DFT results

Within PET-OMAD-S (machine-learned potential), LaNbSi3 (space group P63/mmc) is found to have an atomic volume of 18.9 Å3/atom. Ag4CsKRb2S4 (space group #12) was studied in GW (G0W0 from r2SCAN), where its calculated E_g equals 1.28 eV. CsKAuSb (space group Ama2) was studied in DFT-LDA (remark: doubtful: it includes the strain energy of another functional's geometry), where its ΔH_f equals -0.48 eV per atom. molybdenum gallium antimonide (Mo6GaSb) (space group #200) was studied in DFT (PBEsol), where its bulk resistivity at room temperature equals 16.3 micro-ohm cm. Within HSE06 hybrid DFT, rock-salt HfN (space group Fm-3m) (+1.8% shear strain between [110] and [001]) is found to have a calculated E_g of 0.00 eV. As measured, unstrained HfN (Fm-3m) has a band gap of 0 eV (a metal, no gap). Within DFT-LDA, S5SeZr3 (space group #146) (+1% biaxial strain in the (0001) plane, other dimensions held) is found to have an energy difference ΔE with respect to the unstrained lattice of 2.293 meV per atom and an average in-plane normal stress (+ tensile, − compressive) of 1.671 GPa. zirconium molybdenum nitride (ZrMoN) (space group #129) (at 16 GPa) was studied in DFT (PBEsol), where its mean density of states in a window of roughly ±0.2 eV centred on E_F equals 0.403 states/eV per atom. Within r2SCAN+SOC, intermetallic CaZn2Ga3 (space group #191) is found to have a mean density of states in a window of roughly ±0.2 eV centred on E_F of 0.340 states/eV per atom. Within mBEEF, Ca4ClIN2 (space group #166) is found to have a calculated E_g of 2.90 eV. tungsten vanadium oxide (WVO4) (space group #44) was studied in HSE06 hybrid DFT, where its magnetic moment equals 0.50 μ_B/atom. Within DFT (PBEsol), zinc-blende beryllium oxide (-1.5% biaxial strain in the (001) plane) is found to have a lowest zone-center optical phonon frequency (negative if imaginary) of 735.7 1/cm, a direction-averaged optical dielectric constant of 3.131, an orientation-averaged phonon thermal conductivity at 300 K of 459.8 W/(m·K), a lattice contribution to the thermal conductivity normal to the c axis at 300 K of 463.0 W/(m·K), a κ_ph ∥ c at 300 K of 453.4 W/(m·K) and an isotopically pure lattice thermal conductivity κ_pure at 300 K, averaged over x, y and z of 471.5 W/(m·K). Measurements on unstrained BeO (P63mc) find an electronic permittivity of 2.95 (square of refractive index), a thermal conductivity of 2.5 W/(cm K) (approximate) and a thermal conductivity of 2.1 W/(cm K) (density 2.8 g/cm3). Measurements on unstrained BeO (bromellite, P63mc) find a thermal conductivity of 370 W/(m K) (in the basal plane). Within DFT (PBEsol), intermetallic CoAl2 (space group #225) is found to have a B_0 of 125 GPa. Cu2Sb-type MnGeAl (space group P4/nmm) was studied in HSE12, where its lowest zone-center optical phonon frequency (negative if imaginary) equals -65.70 1/cm. HgPbSTe (space group #25) was studied in r2SCAN meta-GGA (remark: without LO-TO splitting), where its top zone-centre optical mode equals 224 1/cm. ordered Mg1.5Zn0.5Si (space group #224) was studied in r2SCAN+D4, where its atomic volume equals 19.8 Å3/atom. Within r2SCAN meta-GGA, magnesium cadmium zinc telluride (Mg2CdZnTe4) (space group #8) (+1.5% uniaxial strain along [010]) is found to have a calculated minimum direct band gap of 1.922 eV.